DFT results

Compound & Symmetry & System & Method & Remark & Result & expt. \\
\hline
rhombohedral GaBAs₂ & R3m & - & PBE & - & density 5.084 g/cm3; mean NN distance 2.199 angstrom; cell parameter a 3.737 angstrom; lattice parameter c 18.66 angstrom; mean distance d_avg of the 4 nearest atoms from the B site 2.210 angstrom & - \\
rhombohedral gold yttrium telluride AuYTe₂ & R3m & - & PBE & doubtful & near-Fermi-level density of states (DOS, window half-width ≈ 0.2 eV) 0.274 states/eV per atom & - \\
monoclinic Pd₂GeSi & P2₁ & (001) in-plane biaxial strain of -2.4% & PBEsol & - & longest center-to-vertex distance in the Pd coordination polyhedron 3.406 angstrom; (001) out-of-plane strain 5.672 % & - \\
Hf4AuAgAl6 & C2/m & - & LAK & doubtful: it includes the strain energy of another functional's geometry & E_form -0.44 eV/atom & - \\
rhombohedral titanium niobium vanadium nitride Ti₂NbVN₄ & R3m & (10-10) in-plane biaxial strain of -3% & PBEsol & - & cell parameter a 3.015 angstrom; lattice parameter c 28.45 angstrom; density 6.770 g/cm3; mean NN distance 2.054 angstrom; distance from nitrogen to the closest atom in its first coordination shell 2.016 angstrom; longest center-to-vertex distance in the N coordination polyhedron 2.161 angstrom & - \\
tetragonal SiS₂ & - & -4.5% uniaxial strain parallel to [100] & PBE & without LO-TO splitting & highest phonon wavenumber at q = 0 (without LO–TO splitting) 532 cm-1 & unstrained SiS2 (bulk chain structure of edge-sharing tetrahedra, Ibam): highest zone-centre phonon 630 cm⁻¹ (Raman) \\
monoclinic GeSi₂C₂Sn & Cm & - & PBE & - & cell parameter a 11.51 angstrom; cell length b 3.485 angstrom; lattice parameter c 5.102 angstrom; density 4.844 g/cm3; mean NN distance 2.036 angstrom; angle between the a and c axes of the conventional cell 114.5 ° & - \\
monoclinic Al₂GaB₂N₅ & Cm & +1% uniaxial strain parallel to [001] & SevenNet-l3i5 (machine-learned potential) & - & volume per atom 8.8 A^3/atom & - \\
tetragonal AgIn₂Sn₂ intermetallic & I4/mmm & +1% uniaxial strain parallel to [110] & PBEsol & doubtful & strain-induced change in total energy 0.302 meV/atom & - \\
trigonal SiGe & P3m1 & (11-20) in-plane biaxial strain of -1.5% & LDA & - & computed lowest direct band-gap energy E_dir 0.641 eV & - \\
Mo₂S₃Se & - & 2D slab & vdW-DF-cx & doubtful & VBM depth below vacuum 6.06 eV & - \\
orthorhombic Hf₄SiC & Imma & - & PET-OMAD-S (machine-learned potential) & - & E_form -0.38 eV/atom & - \\
delafossite GaCuO₂ & R-3m & - & PBEsol+U & - & computed lowest direct band-gap energy E_dir 2.352 eV & GaCuO2 (Pna21): optical gap 1.47 eV (at an unstated temperature, by diffuse reflectance, on a powder) \\
monoclinic Hg₆S₃Se₂Te & Cm & - & Stillinger-Weber (force field) & - & Voigt–Reuss–Hill shear modulus 19.72 GPa; Young's modulus E in the Hill approximation 53.03 GPa & - \\
monoclinic NiCoGeSi & P2₁ & +2% biaxial strain parallel to (001), zero out-of-plane strain & PET-OMat-S (machine-learned potential) & - & strain-induced change in total energy 10.26 meV/atom; mean biaxial stress (tension positive) 6.415 GPa & - \\
rhombohedral Al₃Ga₂As₄Sb & R3m & - & GFN1-xTB (tight binding) & - & volume per atom 23.4 A^3/atom & - \\
tetragonal barium strontium zirconium oxide BaSrZr₂O₆ & P4/mmm & +3.6% [100]/[001] shear strain & PBEsol & - & harmonic mean of the directional hole effective masses 1.247 m0; strain-induced change in total energy 4.592 meV/atom; shear stress 2.843 GPa & - \\
trigonal indium aluminum arsenide In₂AlAs₃ & P3m1 & - & r²SCAN & - & computed lowest direct band-gap energy E_dir 0.499 eV & - \\
orthorhombic GaAgSeTe & I2₁2₁2₁ & - & PBE & doubtful: it includes the strain energy of another functional's geometry & E_form -0.36 eV/atom & - \\
LaYAl2O6 & R32 & +0.75% biaxial strain in the (10-10) plane & r²SCAN & - & volume per atom 10.7 A^3/atom & - \\
rhombohedral Mg₂AsBr & R-3m & using the Mg₂PBr cell parameters & PBE & - & mean NN distance 2.705 angstrom; mean distance d_avg of the 6 nearest atoms from the As site 2.597 angstrom & - \\
orthorhombic GaB₃N₂P₂ & Pmm2 & - & MACE-MPA-0+D3(BJ) (machine-learned potential) & - & volume per atom 13.6 A^3/atom & - \\
cubic CuPdNiSn intermetallic & F-43m & - & PET-OMat-S (machine-learned potential) & - & lowest Γ-point phonon frequency excluding acoustic modes (imaginary reported as negative) 126.2 cm-1 & - \\
cubic TiBaO₃ & - & +5.4% [110]/[001] shear strain & GW (G0W0 from LDA) & - & computed E_gap 3.02 eV & unstrained TiBaO3 (Pm-3m): band gap 3.41 eV (thermal gap from high-temperature equilibrium conductivity (above 600 C), conductivity minimum vs PO2) \\
trigonal tungsten molybdenum sulfide WMoS₄ & P-3m1 & +1.5% biaxial strain parallel to (0001), zero out-of-plane strain & GFN1-xTB (tight binding) & - & strain-induced change in total energy 5.163 meV/atom; mean biaxial stress (tension positive) 3.092 GPa & - \\
Sc7InN8 & P2/m & -1.5% biaxial strain in the (001) plane & PBE & - & cell parameter a 5.480 angstrom; cell length b 3.168 angstrom; lattice parameter c 10.70 angstrom; density 4.909 g/cm3; mean NN distance 2.234 angstrom; distance from nitrogen to the closest atom in its first coordination shell 2.201 angstrom & - \\
SnGeS₂ & - & 2D slab, uniaxial strain of +1.5% in the sheet plane, transverse to the shortest primitive vector & r²SCAN & - & VBM depth below vacuum 4.97 eV & - \\
tetragonal InGaB₂As₄ & P4/mmm & - & r²SCAN & - & E_form 0.77 eV/atom & - \\
monoclinic hafnium zirconium niobium nitride HfZr₄NbN₆ & Cm & (001) in-plane biaxial strain of -1.5% & PET-MAD-S 1.6 (machine-learned potential) & - & volume per atom 11.6 A^3/atom & - \\
4H-ZnS & - & - & r²SCAN & - & cell parameter a 3.808 angstrom; lattice parameter c 12.46 angstrom; density 4.137 g/cm3; mean NN distance 2.332 angstrom; distance from zinc to the closest atom in its first coordination shell 2.332 angstrom; longest center-to-vertex distance in the Zn coordination polyhedron 2.338 angstrom & a = 3.81, c = 12.46 Å (4H); ZnS (β, hexagonal 6mm, P63mc): density 4.1 g/cm³ (single crystal) \\
cubic Ba2BiTaO6 & Fm-3m & - & PBE & - & E_form -2.53 eV/atom & - \\
rhombohedral bismuth iron oxide BiFeO₃ & R3c & (0001) in-plane biaxial strain of -1% & PBE & not the ground state & near-Fermi-level density of states (DOS, window half-width ≈ 0.2 eV) 0.523 states/eV per atom; DOS spin polarization near E_F -57.15 %; largest atomic spin magnetic moment 3.402 Bohr magnetons & unstrained BiFeO3 (rhombohedrally distorted perovskite, R3c): ordered moment 4.11 μB (single crystal, for Fe) \\